{"compound": "VTaC2", "space_group": "No. 123", "method": "PET-OMAD-S (machine-learned potential)", "atomic volume [Å³/atom]": 10}
{"compound": "Ta2Nb2P3N", "space_group": "No. 5", "method": "PET-MAD-S 1.6 (machine-learned potential)", "atomic volume [Å³/atom]": 15}
{"compound": "Si2CGe", "space_group": "No. 31", "method": "DFT (PBEsol)", "atomic volume [Å³/atom]": 15}
{"compound": "α-quartz silica", "measured": "volume = 12.58 Å³/atom (298 K, diffraction)", "method": "BKS (force field)", "atomic volume [Å³/atom]": 13}
{"compound": "SrPbO3 (strontium plumbate)", "space_group": "No. 74", "measured": "SrPbO3 (Pnma): volume = 14.54 Å³/atom (diffraction)", "method": "AM05", "atomic volume [Å³/atom]": 15}
{"compound": "ordered In0.4Ga0.6As0.8Sb0.2", "space_group": "No. 8", "method": "DFT (PBE)", "atomic volume [Å³/atom]": 28}
{"compound": "Hg2ZnTeS2", "space_group": "No. 44", "method": "PET-MAD-S 1.6 (machine-learned potential)", "atomic volume [Å³/atom]": 27}
{"compound": "ordered Zr0.5Ti0.5Si2", "space_group": "No. 6", "method": "r2SCAN meta-GGA", "atomic volume [Å³/atom]": 15}
{"compound": "RhAuPb4", "space_group": "I422", "method": "DFT (PBEsol)", "atomic volume [Å³/atom]": 23}
{"compound": "ZnPS3", "space_group": "C2/m", "method": "PBE+D3(BJ)", "atomic volume [Å³/atom]": 19}
{"compound": "rock-salt hafnium nitride", "space_group": "No. 225", "measured": "volume = 11.53 Å³/atom (diffraction)", "method": "DFT (PBEsol)", "atomic volume [Å³/atom]": 11}
{"compound": "TiSiO4 (titanium orthosilicate)", "space_group": "No. 26", "method": "rigid-ion Morse (force field)", "atomic volume [Å³/atom]": 19}
{"compound": "RuIr3Si8", "space_group": "No. 65", "method": "MACE-MPA-0 (machine-learned potential)", "atomic volume [Å³/atom]": 16}
{"compound": "SrCdSnH2", "space_group": "No. 156", "method": "r2SCAN meta-GGA", "atomic volume [Å³/atom]": 19}
{"compound": "MnCo", "space_group": "No. 187", "method": "DFT (PBEsol)", "atomic volume [Å³/atom]": 10}
{"compound": "Zr2VZn3", "space_group": "No. 166", "method": "DFT (PBE)", "atomic volume [Å³/atom]": 17}